Calculated properties

According to hybrid DFT (HSE06), monoclinic Au₂In₅ [C2/m] has a computed band gap of 0.00 eV. At the HSE06+D3 level, trigonal CuGaP₂Se₆ [P3̄1c] (in the unit cell of AgGaP₂Se₆) shows a computed band gap of 1.21 eV. At the HSEsol level, monoclinic W₄Te₃Se₅ [Cm] shows a computed band gap of 1.32 eV. At the DFT (LDA) level, HgGa2S2Se2 [P1] shows a computed band gap of 1.11 eV. At the DFT-PBEsol level, cubic NpP [Fm3̄m] shows a computed band gap of 0.00 eV. At the EV93 level, orthorhombic BaSrRhH₅ [Imm2] (+1.2% uniaxial strain parallel to [100]) shows a computed band gap of 0.74 eV. According to DFT-PBEsol, tetragonal Li₈Zn [I4/mmm] has a computed band gap of 0.00 eV. According to EV93, scheelite LuVO₄ has a computed band gap of 2.69 eV. In the lab, LuVO4 (I41/amd) shows a band gap of 3.76 eV (optical absorption). According to DFT-PBEsol, chalcopyrite ZnSiP2 [I-42d] (-2.4% biaxial strain in the (110) plane) has a computed band gap of 0.81 eV. Experimentally, unstrained ZnSiP2 (chalcopyrite, I-42d) has a band gap of 2.07 eV (pseudodirect). According to hybrid DFT (HSE06), Zr3TiNb2Ge4 [Amm2] (+6.75% shear strain between [001] and [010]) has a computed band gap of 0.00 eV. According to hybrid DFT (HSE06), YCu2BiO2Se2 [Cmm2] (at 15 GPa) has a computed band gap of 2.35 eV. According to DFT (r2SCAN), InGa5Al2P2As6 [Fmm2] has a computed band gap of 1.24 eV.